DFT results

compound	space group	case	theory	remark	cell volume per atom [A^3/atom]	experimental value
Rb2CdF2I2	I4/mmm	-1% biaxial strain in the (001) plane	SOGGA	-	27	-
β-zirconium monosilicide	Cmcm, No. 63	-1.2% uniaxial strain along [010]	HISS	-	17	unstrained ZrSi (Cmcm): volume 17.49 Å³/atom (diffraction)
Ta₂SiGe	Amm2, No. 38	-	optB88-vdW	doubtful: it relaxed to a cell whose proportions differ from the given one's by over 8%	16	-
AgAuBi2O4	C2/m	-	HSE06	-	18	-
Ga₄Al₄TeSe₇	P3m1, No. 156	-	r²SCAN+D3(BJ)-ATM	-	26	-
rocksalt zirconium nitride	Fm3̄m, No. 225	-2.4% uniaxial strain along [001]	LDA	-	11	unstrained ZrN (Fm-3m): volume 11.99 Å³/atom (diffraction)
CuAl2Se3Cl	Cm	-	LDA	-	23	-
Cs₂KRbAu₂P₂	Pm, No. 6	-	WC	-	31	-
ZrGaTl₂	I4/mmm, No. 139	-	r2SCAN	-	22	-
Zr2TiZn	P4/mmm	-	WC	-	19	-
InGa₂Al₃As₄Sb₂	Cm, No. 8	+3% uniaxial strain along [100]	PET-OMAD-S (machine-learned potential)	-	26	-
InGa₃N₄	Pm, No. 6	-	GFN1-xTB (tight binding)	-	14	-
BiSb₃STe₅	Pm, No. 6	+1.2% uniaxial strain along [001]	r²SCAN+D3(BJ)	-	32	-
MgZnCd₂S₂Se₂	Pm, No. 6	-	r²SCAN+rVV10	-	24	-
LiNbOsGe	F4̄3m, No. 216	-	MACE-MPA-0+D3(BJ) (machine-learned potential)	-	14	-
CuYIn	P63/mmc	-	HISS	-	22	-